{"formula": "MnCoNi2", "sg": "#47", "case": "-1% uniaxial strain along [001]", "xc": "DFT (PBEsol)", "cell volume per atom [Å3/atom]": 10.6}
{"formula": "ordered In0.75Sc0.25N", "sg": "#215", "case": "on the lattice of Y3ScN4", "xc": "DFT (PBE)", "remark": "doubtful", "static dielectric constant κ": 16.3}
{"formula": "perovskite MgGeO3", "sg": "#62", "case": "+3% uniaxial strain along [001]", "lab value": "unstrained MgGeO3 (C2/c): volume 10.88 Å³/atom (293 K, diffraction)", "xc": "DFT (PBEsol)", "cell volume per atom [Å3/atom]": 9.4}
{"formula": "HfSi3C2Ge2", "sg": "P3m1", "xc": "GFN1-xTB (tight binding)", "average DOS within approximately ±0.2 eV of the Fermi level [states/eV per atom]": 0.360}